Simulation summary

With r²SCAN+rVV10, we obtain for YCoGa5 [P4/mmm] a volume of 17 Å³/atom.

With PET-OMat-S (machine-learned potential), we obtain for Ni8Ga [I4/mmm] a volume of 11 Å³/atom.

With DFT (PBEsol), we obtain for TaPt2Pd [Pmmn] (-1.6% (001) biaxial strain) a volume of 15 Å³/atom.

Calculations on wurtzite zinc telluride [P63mc] (+1% [11-20] uniaxial strain) with r2SCAN meta-GGA yield a volume of 29 Å³/atom. Measurements on unstrained ZnTe (P63mc) find a volume of 27.59 Å³/atom (diffraction).

Calculations on ZrTa2Fe3 [P4/mmm] (spins alternating (100) planes) with BEEF-vdW yield a volume of 15 Å³/atom.

Calculations on C7H8N4Te [P21] (-3% (010) biaxial strain) with rVV10 yield a volume of 11 Å³/atom.

Calculations on Cd7S2Se2Te3 [R-3m] with DFT (PBEsol) yield a volume of 24 Å³/atom.

Calculations on Zr4C3P [R-3m] with PET-OMat-S (machine-learned potential) yield a volume of 14 Å³/atom.

Calculations on Fe5Si [P-3m1] (-0.5% biaxial strain in the (0001) plane) with WC yield a volume of 11 Å³/atom.

With DFT (PBEsol), we obtain for ScFe2Ga4 [I4/mmm] a volume of 14 Å³/atom.

With PET-MAD-S 1.6 (machine-learned potential), we obtain for Pd4Ag2ZnCd [P4/mmm] a volume of 16 Å³/atom.

With r2SCAN meta-GGA, we obtain for tetragonal calcium titanium trioxide [I4/mcm] (-1.5% (001) biaxial strain) a volume of 11 Å³/atom. Experimentally, unstrained CaTiO3 (I4/mcm) has a volume of 11.76 Å³/atom (298 K, diffraction).

Calculations on CoPt4Cu3 [I4/mmm] with DFT (PBEsol) yield a volume of 13 Å³/atom.

With r²SCAN+rVV10, we obtain for Ti2Sn [P63/mmc] (+3% [11-20] uniaxial strain) a volume of 18 Å³/atom. When unstrained Ti2Sn (P63/mmc) is measured, the volume is 17.81 Å³/atom (diffraction).

Calculations on FeCo8 [I4/mmm] with DFT (PBEsol) yield a volume of 10 Å³/atom.

With DFT (PBEsol), we obtain for MgAg2SnSe4 [I-42m] (+1.5% biaxial strain in the (110) plane) a volume of 27 Å³/atom.

With AM05, we obtain for Sr4SbAsBr2 [I-4m2] a volume of 34 Å³/atom.

With SCAN+rVV10, we obtain for Sn3Ge12C [P3m1] a volume of 23 Å³/atom.

With SevenNet-l3i5 (machine-learned potential), we obtain for Cd3MgS4 [R-3m] a volume of 20 Å³/atom.

With HSE06 hybrid DFT, we obtain for CaMg2MnSe4 [Fmmm] a volume of 22 Å³/atom.

Calculations on NbWGe [P4/nmm] with PET-OMat-S (machine-learned potential) yield a volume of 17 Å³/atom.

With r2SCAN meta-GGA, we obtain for Mg2HgS2Te [I-4m2] a volume of 27 Å³/atom.

With PET-OMAD-S (machine-learned potential), we obtain for Be2SnPbP4 [I-4] a volume of 20 Å³/atom.

With DFT-LDA, we obtain for AgCu2SbSe4 [I-42m] a volume of 23 Å³/atom.